DFT results

BEEF-vdW gives La2Ni4AlSi3 [P-4m2] a ΔEf of -0.73 eV/atom. SOGGA11 gives SnFeLaN [P4/nmm] (no spin) (remark: doubtful: it includes the strain energy of another functional's geometry) an energy difference E − E(FM start) of 484.2 meV per Fe atom. r²SCAN predicts that Al6CuRu2 [C2/m] has a min. Al–1NN distance of 2.551 Å and a distance from aluminum to the furthest atom in its first coordination sphere of 3.173 Å. GGA-PBEsol predicts that Co2Ag3Al3 [P4/mmm] has a total magnetic moment per atom of 0.11 μB per atom. r²SCAN gives PdCo3GeSi3 [R3] (at 5 GPa) a unit-cell parameter a of 6.328 Å, a c-axis lattice parameter of 7.949 Å, a crystal density of 7.952 g/cm^3, a ⟨dNN⟩ of 2.331 Å, a min. Pd–1NN distance of 2.412 Å and a distance from palladium to the furthest atom in its first coordination sphere of 2.800 Å. PET-OMAD-S (machine-learned potential) gives Ru5Rh3 [I-4m2] a K0 of 304 GPa. GGA-PBEsol predicts that MoSn2 [Fddd] has a Debye temperature from elastic wave velocities of 341.0 K. PET-OMat-S (machine-learned potential) gives Sn3CoMn2 [Cmmm] (remark: without LO-TO splitting) a highest-frequency Γ mode without LO–TO splitting of 254 cm^-1. PET-OMat-S+D3(BJ) (machine-learned potential) predicts that orthorhombic SnSrO3 [Pnma] has a volume of 13.5 Å^3/atom. Experimentally, it has a volume of 13.07 Å³/atom (diffraction). r2SCAN+D3(BJ) gives WTaSSe3 [P-3m1] (at 2 GPa) a computed energy gap of 0.00 eV. PET-OMat-S (machine-learned potential) gives SnGa5Ba5 [P-6m2] (+2.4% biaxial strain in the (0001) plane) a strain energy of 5.780 meV/atom and a mean in-plane normal stress in the tension-positive convention of 1.031 GPa. GGA-PBEsol predicts that Ir2FeMo [Pmmm] (remark: not the ground state) has a ΔEf of -0.19 eV/atom. MACE-MPA-0 (machine-learned potential) gives Sr2Au2Bi [Immm] (remark: doubtful: it relaxed to a cell whose proportions differ from the given one's by over 8%) a Debye temperature from elastic wave velocities of 145.1 K. HSE predicts that NiUBa2O6 [Fm-3m] (remark: doubtful) has a hole effective mass mh* harmonically averaged over directions of 1.176 mₑ. r²SCAN predicts that Ga2Cu2Ca2Ba [R-3m] has a ΔEf of -0.29 eV/atom. GGA-PBEsol predicts that V3MgO8 [C2/m] has a density of states within about 0.4 eV of the Fermi energy of 0.309 states/eV per atom, a spin polarisation near the Fermi level of 88.82 % and a maximum local spin moment of 0.847 Bohr magnetons.